Calculated properties

## CuInSeS in Pm, 2 + 2 superlattice
HSE06 results
ΔEf: -0.6 eV per atom

## AgHgAlGaO4 in P-6m2, 2/2 SL
SevenNet-l3i5 (machine-learned potential) results
ΔEf: -1.5 eV per atom

## SrNi2Ge in R-3m
r2SCAN results
ΔEf: -0.4 eV per atom

## Ti2SiGe in Pmc2_1, 1/1 SL
r2SCAN results
ΔEf: -0.7 eV per atom

## Sn2Zn2TeSSe2 in P3m1, 1/1 SL
HSE06 results
remark: doubtful: it includes the strain energy of another functional's geometry
ΔEf: -0.4 eV per atom

## ZnCdTi2O6 in R3, 1/1 SL
RPA@r2SCAN results
ΔEf: -2.5 eV per atom

## IrGe in Pnma
PET-OMat-S (machine-learned potential) results
ΔEf: -0.3 eV per atom
lab value: formation enthalpy -66.2 kJ/mol (by direct synthesis calorimetry)

## Mg2CoCd3 in R-3m
optPBE-vdW results
remark: doubtful: it includes the strain energy of another functional's geometry
ΔEf: 0.1 eV per atom

## δ′-niobium mononitride in P6_3/mmc
PBEsol results
ΔEf: -1.3 eV per atom
lab value: NbN (phase not stated): formation enthalpy -59 kcal/mol (298 K)

## TiIr5 in Cmmm
PBEsol results
ΔEf: -0.4 eV per atom

## YAgSi in P6_3/mmc
PBEsol results
ΔEf: -0.6 eV per atom

## Cs3RbSn4Bi2Sb2 in Pm, 2/2 SL
PBEsol results
ΔEf: -0.3 eV per atom

## Hf4Fe3Ir in P4/mmm
PET-OMat-S (machine-learned potential) results
ΔEf: -0.5 eV per atom

## HfZrAl in C2/m, 2 + 2 superlattice
HSE06 results
ΔEf: -0.3 eV per atom

## In2O, sheet
rev-vdW-DF2 results
ΔEf: -0.7 eV per atom

## Ca2Eu2As2O in I4/mmm, 1/1 SL
PBEsol results
ΔEf: -1.8 eV per atom

## YLuTa2S8 in P2/m, 2/2 SL
rVV10 results
ΔEf: -1.5 eV per atom

## Ir2Ni4Al2C in P4/mmm
PBEsol results
ΔEf: -0.4 eV per atom

## Li2ReS3 in R-3c
r2SCAN results
ΔEf: -0.9 eV per atom

## WFe3 in Cmcm
PET-OMat-S (machine-learned potential) results
ΔEf: 0.1 eV per atom

## MgSiAsP in I212121, 1 + 1 superlattice
r2SCAN results
ΔEf: -0.5 eV per atom

## Ta5VAu2 in P-4m2
PET-OMat-S (machine-learned potential) results
ΔEf: 0.0 eV per atom

## MoAs (molybdenum monoarsenide) in I4_1md
r2SCAN results
ΔEf: -0.2 eV per atom

## PtSiGe in P4/mmm, 2 + 2 superlattice
r2SCAN results
ΔEf: -0.4 eV per atom